Calculated properties

When BaSrCu3O5 (Amm2) (-3% biaxial strain in the (001) plane, other dimensions held) is calculated with r²SCAN, the lowest zone-center optical phonon frequency (negative if imaginary) is 57.61 cm⁻¹. When GaY2Lu2N5 (R-3m, rhombohedral) is calculated with SevenNet-l3i5 (machine-learned potential), the E_form is -1.42 eV atom⁻¹. When AlCuZr2 (Pmmm, orthorhombic) is calculated with r²SCAN, the calculated band gap is 0.00 eV. When GaAl3P3As (Pmm2) is calculated with r²SCAN0, the calculated smallest direct gap is 3.104 eV. We ran TASK on ZnHgCdS3 (Imm2, orthorhombic) and found that its hole conductivity effective mass (directional harmonic mean) is 0.401 m_e. We ran GGA-PBEsol on In3P2Sb (I-4m2, tetragonal) (at 2 GPa) (remark: doubtful: the gap is so narrow that the bands may be crossed or inverted) and found that its calculated smallest direct gap is 0.033 eV. We ran r²SCAN+SOC on TaMo4 (I4/m) (+2.4% biaxial strain in the (001) plane) and found that its density of states within about 0.2 eV of the Fermi energy is 0.470 states/eV per atom, its total energy per atom referenced to zero strain is 28.31 meV atom⁻¹ and its mean biaxial stress (tension positive) is 11.34 GPa. We ran r²SCAN+rVV10 on ZnNiLa2 (Fm-3m, cubic) (lattice fixed to that of Y2NiZn) and found that its net spin moment is 0.00 μB per atom. We ran TM on Sn3La6O2 (I4/mmm, tetragonal) and found that its density of states within about 0.4 eV of the Fermi energy is 0.560 states/eV per atom. We ran PBEsol+D3 on zinc-blende CdTe (F-43m) (+1.6% uniaxial strain along [110]) and found that its total energy per atom referenced to zero strain is 0.899 meV atom⁻¹ and its σ_uniaxial (tensile > 0) is 0.537 GPa. We ran optB88-vdW on 2H-copper(I) aluminate (P63/mmc, hexagonal) (biaxially strained by +1.6% in the (10-10) plane) and found that its lowest zone-center optical phonon frequency (negative if imaginary) is 80.26 cm⁻¹. When TlK3Sr2O4 (Cm, monoclinic) is calculated with rVV10, the cell volume per atom is 21.7 Å^3/atom. We ran r²SCAN on ScAgO2 (P63/mmc) and found that its hole conductivity effective mass (directional harmonic mean) is 1.598 m_e. We ran WC on Y2BiO2 (I4/mmm) and found that its density of states within about 0.2 eV of the Fermi energy is 0.123 states/eV per atom. We ran MACE-MPA-0 (machine-learned potential) on Cr3V2 (I4/mmm, tetragonal) and found that its bulk modulus B0 is 243 GPa. When AlGaZr (P4/nmm, tetragonal) is calculated with HSE (remark: doubtful: it includes the strain energy of another functional's geometry), the E_form is -0.57 eV atom⁻¹. We ran r²SCAN on WPbCa2O6 (C2/m, monoclinic) and found that its CBM effective mass is 0.50 m_e. When Ag2Ca (Imma, orthorhombic) (biaxially strained by +3% in the (010) plane) is calculated with optB86b-vdW, the cell volume per atom is 23.4 Å^3/atom. In the lab, unstrained Ag2Ca (Imma) shows a volume of 23.05 Å³/atom (diffraction). When VW3C4 (Pmm2, orthorhombic) is calculated with PET-OMat-S (machine-learned potential), the Voigt–Reuss–Hill shear modulus is 236.3 GPa, the polycrystalline Young's modulus (Hill) is 578.9 GPa, the Poisson's ratio (Hill) is 0.225, the vL (polycrystal) is 7.111 km/s, the vt (polycrystal) is 4.236 km/s and the Debye temperature from elastic wave velocities is 642.6 K. We ran DFT-LDA on ordered LiMg0.5Zn0.5Bi (P-4m2, tetragonal) (lattice fixed to that of Li2MgZnSb2) and found that its calculated band gap is 0.21 eV. We ran HSE12s on PbSiC (P-3m1, trigonal) and found that its lowest zone-center optical phonon frequency (negative if imaginary) is -27.70 cm⁻¹. We ran GGA-PBEsol on Zr2PdIn (P4/mmm) and found that its Debye temperature from elastic wave velocities is 289.2 K. We ran r²SCAN on chalcopyrite silver aluminum diselenide (uniaxial [100] strain of -1%) and found that its cell volume per atom is 24.6 Å^3/atom. In the lab, unstrained AgAlSe2 (I-42d) shows a volume of 23.83 Å³/atom (diffraction). When CuZnSr2O4 (Amm2, orthorhombic) is calculated with r²SCAN, the density is 5.617 g/cm³, the average nearest-neighbour interatomic distance is 2.113 Å, the unit-cell edge length a is 5.705 Å, the b-axis lattice constant is 3.332 Å, the cell parameter along the c axis is 11.45 Å and the mean nearest-neighbour (NN) distance of zinc for a coordination number of 4 is 1.960 Å. When Sr2Ge (distrontium germanide) (Fm-3m, cubic) is calculated with PET-OMAD-S (machine-learned potential), the E_form is -0.53 eV atom⁻¹. We ran GGA-PBEsol on La2SnSe (P4/mmm) and found that its bulk modulus B0 is 60 GPa. When ordered Cd0.4Zn0.6S0.4Te0.6 (R3m, rhombohedral) is calculated with DD-r²SCANH, the calculated band gap is 1.24 eV. We ran GGA-PBEsol on Ag5Pt (Pmmm) and found that its density of states within about 0.4 eV of the Fermi energy is 0.320 states/eV per atom. We ran PET-OMAD-S (machine-learned potential) on Hf2C (R-3m, rhombohedral) and found that its cell volume per atom is 16.2 Å^3/atom. When Fe2Sr2OS2Cl2 (I4/mmm, tetragonal) (+2% [001] uniaxial strain, lateral dimensions fixed) is calculated with optB86b-vdW, the net spin moment is 0.89 μB per atom. When CrMo2S2Se4 (P3m1, trigonal) (biaxially strained by -1% in the (0001) plane) is calculated with LDA+U (remark: not the ground state; doubtful), the total energy per atom referenced to zero strain is 2.862 meV atom⁻¹ and the mean biaxial stress (tension positive) is -2.353 GPa. When PtMo2Nb (Ama2, orthorhombic) is calculated with PET-MAD-S 1.6 (machine-learned potential), the Voigt–Reuss–Hill shear modulus is 72.86 GPa, the polycrystalline Young's modulus (Hill) is 195.6 GPa, the Poisson's ratio (Hill) is 0.343, the vL (polycrystal) is 4.951 km/s, the vt (polycrystal) is 2.424 km/s and the Debye temperature from elastic wave velocities is 321.2 K.